DFT results

hybrid DFT (HSE06) run on paramontroseite VO2, uniaxially strained by -1% along [001] (remark: doubtful) finished: calculated band gap = 0.86 eV; vs lab value: unstrained VO2 (monoclinic): band gap = 0.7 eV (semiconducting phase below 67 C)
PBEsol+DMFT run on Ti4CoRh [P4/mmm] finished: calculated band gap = 0.00 eV
GW (G₀W₀@r2SCAN) run on SnK2Cl4I2 [I4/mmm, tetragonal] finished: calculated band gap = 3.75 eV
DFT (PBEsol) run on SnPbO3 [R-3, rhombohedral], external pressure of 10 GPa finished: calculated band gap = 1.96 eV; vs lab value: SnPbO3 (Fd-3m) at ambient pressure: band gap = 2.8 eV (powder, UV-vis diffuse reflectance)
QSGW run on SiS [Imma] finished: calculated band gap = 1.69 eV
DFT (r2SCAN) run on Mn4W2GeSi [P4/mmm, tetragonal] finished: calculated band gap = 0.00 eV
DFT (r2SCAN) run on Al2Au3La [P6/mmm, hexagonal] finished: calculated band gap = 0.00 eV
WC run on GaRe5 [Cmmm, orthorhombic] finished: calculated band gap = 0.00 eV
hybrid DFT (HSE06) run on ZrBi2PbO6 [R3, rhombohedral], in the CaBi2ZrO6 lattice finished: calculated band gap = 3.24 eV
vdW-DF-cx run on SnTa8 [I4/mmm, tetragonal] finished: calculated band gap = 0.00 eV
PBEsol+SOC run on Fe3Cu2Co2 [C2/m], on the lattice of Ru3Cu2Co2 finished: calculated band gap = 0.00 eV
hybrid DFT (HSE06) run on Co5Y2P2 [P4/mmm, tetragonal], (001) in-plane biaxial strain of -1.5% finished: calculated band gap = 0.00 eV
rVV10 run on C6H8Br2N2Ni [P2/c, monoclinic], in the C6H8Cl2N2Ni lattice finished: calculated band gap = 0.58 eV
PBE0@PBE run on SnGe3Se3Te [Pm, monoclinic], (001) in-plane biaxial strain of +1.2% finished: calculated band gap = 1.72 eV
DFT-LDA run on NiS2 [Pnnm] finished: calculated band gap = 0.00 eV; vs lab value: NiS2 (cubic pyrite, Pa-3): band gap = 0.3 eV (300 K, optical studies)
hybrid DFT (HSE06) run on RuTl2Cl2Br4 [C2/m, monoclinic] finished: calculated band gap = 1.07 eV
hybrid DFT (HSE06) run on ScRu2BP [Cmcm] finished: calculated band gap = 0.00 eV
HSEsol run on InGa2 [I4/mmm], +2% uniaxial strain along [100] finished: calculated band gap = 0.00 eV
DFT (r2SCAN) run on RhBaSeO6 [P312, trigonal] finished: calculated band gap = 0.00 eV
hybrid DFT (HSE06) run on monoclinic TaBiBa2O6, -4.5% [010] uniaxial strain, lateral dimensions fixed finished: calculated band gap = 3.20 eV; vs lab value: TaBiBa2O6 (R-3): band gap = 3.2 eV (film, 40 nm, optical absorption)
LAK run on SnCsF3 [R3c, rhombohedral], in the CsPbF3 lattice finished: calculated band gap = 3.79 eV
optB88-vdW run on InNb3O9 [P6mm, hexagonal] finished: calculated band gap = 0.00 eV
DD-PBE0 run on BeCd3Se4 [R3m, rhombohedral] finished: calculated band gap = 1.85 eV
hybrid DFT (HSE06) run on Al2Ti5C3 MAX phase, (11-20) in-plane biaxial strain of -1% finished: calculated band gap = 0.00 eV
PBEsol+DMFT run on Ag2Co2Ca3SrN2 [Fmmm, orthorhombic] finished: calculated band gap = 0.00 eV
DFT (PBEsol) run on HfPbO3 [I4/m, tetragonal], external pressure of 5 GPa finished: calculated band gap = 1.84 eV; vs lab value: HfPbO3 (perovskite, Pbam) at ambient pressure: band gap = 3.4 eV (optical measurement)
TM run on Al4In2As5Sb [P3m1, trigonal], external pressure of 8 GPa finished: calculated band gap = 0.53 eV
hybrid DFT (HSE06) run on NbAlO4 [P2_12_12, orthorhombic], (100) in-plane biaxial strain of +0.5% finished: calculated band gap = 3.78 eV
LAK run on Ag [Fm-3m], -0.75% biaxial strain in the (111) plane finished: calculated band gap = 0.00 eV; vs lab value: unstrained Ag (Fm-3m): band gap = 0 eV (a metal, no gap)
DFT (PBEsol) run on LiBa2Fe2N3 [C2/c] finished: calculated band gap = 0.00 eV
hybrid DFT (HSE06) run on Ga2STe2 [Imm2], +0.75% biaxial strain in the (100) plane finished: calculated band gap = 2.40 eV
hybrid DFT (HSE06) run on GaZnV [P6_3/mmc, hexagonal] finished: calculated band gap = 0.00 eV